Simulation summary

formula  symmetry  case  observed  method  volume [Å³/atom]
BaNCTeCl  P21/m, #11  -  -  SevenNet-l3i5 (machine-learned potential)  28.4
CdZn4S5  I-4m2, #119  -  -  Stillinger-Weber (force field)  20.7
CsInHf2O6  P4/mmm, #123  under 6 GPa  -  DFT (PBE)  13.7
anatase HfO2  I41/amd, #141  -  HfO2 (P21/c): volume = 11.53 Å³/atom (diffraction)  MACE-MPA-0+D3(BJ) (machine-learned potential)  14.1
AuBiSe2  P3m1  -  -  DFT (PBEsol)  28.7
zinc-blende SnGe  -  -  -  GFN1-xTB (tight binding)  28.3
fct CoPt  -  -  volume = 13.34 Å³/atom (diffraction)  MACE-MPA-0 (machine-learned potential)  13.5
Ba3ZrSn2O9  P4/mmm, #123  biaxial ε∥ = +1.2%, (001) plane  -  SevenNet-0 (machine-learned potential)  15.2
BeHgZn2Te4  C2, #5  biaxial ε∥ = +0.8%, (001) plane  -  SevenNet-0 (machine-learned potential)  29.5
Sn3SiGe4  R3  -1% biaxial strain in the (0001) plane  -  r2SCAN meta-GGA  24.3
WMoS2Se2  Pm, #6  biaxial ε∥ = -4.5%, (001) plane  -  SevenNet-l3i5+D3(BJ) (machine-learned potential)  17.1
Pt2NiCu3  Cm, #8  biaxial ε∥ = -1%, (001) plane  -  EAM (force field)  12.0